Computed values

AsSeCl (C2/m) / r²SCAN+D3(BJ) (remark: without LO-TO splitting) / top optical phonon: 277 cm⁻¹
Na3Ba3P2Sb (P-62m) / PET-OMat-S (machine-learned potential) (remark: without LO-TO splitting) / top optical phonon: 190 cm⁻¹
Li2GaAlO4 (I-4) / PET-MAD-S 1.6 (machine-learned potential) (remark: without LO-TO splitting) / top optical phonon: 740 cm⁻¹
InAlZn2 (P4/mmm) / BEEF-vdW (remark: without LO-TO splitting) / top optical phonon: 210 cm⁻¹
NbCu2 (I4/mmm) / PET-OMat-S (machine-learned potential) (remark: without LO-TO splitting) / top optical phonon: 211 cm⁻¹
Cr2CuRuNi2Ga2 (C222) / PET-OMat-S (machine-learned potential) (remark: not the ground state; without LO-TO splitting) / top optical phonon: 272 cm⁻¹
CsKIn2O2 (Cm) / GGA-PBEsol (remark: without LO-TO splitting) / top optical phonon: 378 cm⁻¹
Cs2ZrBr5I (I4mm), (100) biaxial strain, ε∥ = +1.6%, ε⊥ = 0 / GGA-PBEsol (remark: without LO-TO splitting) / top optical phonon: 225 cm⁻¹
RhPdO2 delafossite / PET-OMat-S (machine-learned potential) (remark: without LO-TO splitting) / top optical phonon: 641 cm⁻¹ [measured: highest zone-centre phonon 664 cm⁻¹ (delafossite, A1g, highest of Raman-active modes only, Raman scattering)]
Mg5CdS2Se4 (P1) / r²SCAN (remark: without LO-TO splitting) / top optical phonon: 333 cm⁻¹
IrCu8 (I4/mmm), -0.75% strain applied along the [110] axis / PET-MAD-S 1.6 (machine-learned potential) (remark: without LO-TO splitting) / top optical phonon: 233 cm⁻¹
Cu2ZnSnS4 (I-42m), +0.75% strain applied along the [100] axis / GGA-PBEsol (remark: without LO-TO splitting) / top optical phonon: 342 cm⁻¹ [measured: unstrained Cu2ZnSnS4 (I-4): highest zone-centre phonon 352 cm⁻¹ (single crystal, polarised Raman scattering)]
KMgSb (P63/mmc) / GGA-PBEsol (remark: without LO-TO splitting) / top optical phonon: 273 cm⁻¹
BaZnO2 (P3121), -2.4% uniaxial strain along [0001] / GGA-PBEsol (remark: without LO-TO splitting) / top optical phonon: 618 cm⁻¹
Sr2CuO2F2 (I4/mmm) / r²SCAN (remark: without LO-TO splitting) / top optical phonon: 472 cm⁻¹
HgMg3Se3Te (P3m1), +2.4% isotropic strain within the (11-20) plane / GGA-PBEsol (remark: without LO-TO splitting) / top optical phonon: 281 cm⁻¹